First-principles data

At the HSE06@PBE level, InGaAlN3 (P3m1, #156) (-1.2% [0001] uniaxial strain) shows a calculated minimum direct energy gap of 2.029 eV.
According to HSE06, CuInO2 (P63/mmc) (on the lattice of CuScO2) has a calculated minimum direct energy gap of 3.098 eV.
At the r²SCAN level, Mg2ZnO3 (P-3m1, #164) ((0001)-plane biaxial strain: -1.6%) shows a calculated minimum direct energy gap of 4.099 eV.
At the r²SCAN level, LiBSiO4 (I-4, #82) (using the LiBGeO4 cell parameters) shows a calculated minimum direct energy gap of 7.126 eV.
At the PBEsol level, HfZr2O6 (P-3m1, #164) shows a calculated minimum direct energy gap of 3.711 eV.
At the PBE level, CdZnS2 (P3m1, #156) ((0001)-plane biaxial strain: -2.4%) shows a calculated minimum direct energy gap of 1.264 eV.
At the PBE level, PbHgSTe (P3m1, #156) shows a calculated minimum direct energy gap of 0.386 eV.
According to LDA, MgZn6O7 (R3m, #160) has a calculated minimum direct energy gap of 0.815 eV.
At the HSEsol level, La2ScLuO6 (P3m1, #156) shows a calculated minimum direct energy gap of 5.292 eV.
At the GW (G0W0 from PBE) level, BaMgS2 (R-3m, #166) shows a calculated minimum direct energy gap of 3.753 eV.
At the PBE level, Cs2PbSnI6 (P4/m, #83) ((001)-plane biaxial strain: -3%) shows a calculated minimum direct energy gap of 0.510 eV. Experimentally, Cs2PbSnI6 (alloy, Pnma) has a band gap of 1.35 eV (film, optical absorption onset).
According to SCAN, La2Ag2Ti3O10 (I4/mmm, #139) has a calculated minimum direct energy gap of 2.326 eV.
At the HSE06@PBE level, WMo3S4Se4 (Pm, #6) (-3% (001) biaxial strain, out-of-plane dimension fixed) shows a calculated minimum direct energy gap of 1.396 eV.
According to B3LYP, wurtzite aluminium nitride (P63mc, #186) ((10-10)-plane biaxial strain: +0.5%) has a calculated minimum direct energy gap of 5.962 eV. In the lab, unstrained AlN (wurtzite, P63mc) shows a band gap of 6.2 eV (300 K, direct).
According to HSE06, Ge5Si9 (R3m, #160) (+1.5% [0001] uniaxial strain) has a calculated minimum direct energy gap of 1.579 eV.
According to HSE06@PBE, Zn4S3Se (P3m1, #156) (pressure: 1.5 GPa) has a calculated minimum direct energy gap of 2.820 eV.
According to MS2, ZnSnO2 (P4mm) has a calculated minimum direct energy gap of 1.875 eV.
At the GFN1-xTB (tight binding) level, ZrSe2 (zirconium(IV) selenide) (I41/amd, #141) shows a calculated minimum direct energy gap of 0.480 eV. Measurements on ZrSe2 (P-3m1) find a smallest direct gap of 1.61 eV.
According to PBE0@PBE, PbBr2 (plumbous bromide) (Cmce, #64) (remark: doubtful: a label or description may not fit the structure that was computed) has a calculated minimum direct energy gap of 4.109 eV. When PbBr2 (Pnma) is measured, the band gap is 4.1 eV (8 K, two-photon excitation spectroscopy).
At the HSEsol level, zincite (zinc monoxide) (+1.2% [0001] uniaxial strain) shows a calculated minimum direct energy gap of 2.273 eV. Experiment gives unstrained ZnO (wurtzite, P63mc) a band gap of 3.37 eV (bulk).
According to HSE06@PBE, 4H-carborundum (P63mc, #186) (pressure: 10 GPa) has a calculated minimum direct energy gap of 4.448 eV. As measured, SiC (cubic, F-43m) at ambient pressure has a smallest direct gap of 6.0 eV (300 K).
At the HSEsol level, Sc2CCl2 (P-3m1, #164) (using the Ti2CCl2 cell parameters) shows a calculated minimum direct energy gap of 1.554 eV.
According to PW91, LaAgOS (lanthanum silver oxysulfide) (P3m1, #156) ((0001)-plane biaxial strain: -1.6%) (remark: doubtful: the gap is so narrow that the bands may be crossed or inverted) has a calculated minimum direct energy gap of 0.131 eV.
According to HSE06@PBE, Mg2Cd4S3Se3 (P3m1) (at 6 GPa) has a calculated minimum direct energy gap of 2.066 eV.
At the PW91 level, Ba2ZrTiO6 (Pmm2, #25) (pressure: 2 GPa) shows a calculated minimum direct energy gap of 2.745 eV.
According to HSE06@PBE, Ga4Al2P5Sb (Cm, #8) has a calculated minimum direct energy gap of 1.374 eV.
At the PBEsol level, CdSiO3 (cadmium metasilicate) (R32, #155) (using the ZnSiO3 cell parameters) shows a calculated minimum direct energy gap of 2.994 eV. When unstrained CdSiO3 (P21/c) is measured, the band gap is 5.1 eV (powder, 10 K, synchrotron UV-VUV luminescence excitation edge).
At the PBE level, CuAu-ordered AlGaAs2 shows a calculated minimum direct energy gap of 0.849 eV.
At the HSE06@PBE level, cubic aluminium antimonide (-3.6% (001) biaxial strain, out-of-plane dimension fixed) shows a calculated minimum direct energy gap of 2.521 eV. In experiments on unstrained AlSb (F-43m), the smallest direct gap is 2.22 eV.
According to PBE+D3, Ag2H2PCl (Pm, #6) has a calculated minimum direct energy gap of 1.029 eV.
At the PBEsol level, Sr2PbTiO6 (P4mm, #99) (uniaxial ε_[100] = +1%, ε_⊥ = 0) shows a calculated minimum direct energy gap of 1.329 eV.
According to HSE06@PBE, diamond (carbon) (pressure: 3 GPa) has a calculated minimum direct energy gap of 6.947 eV. In experiments on C (diamond, Fd-3m) at ambient pressure, the smallest direct gap is 7.3 eV (Γ25'v to Γ15c).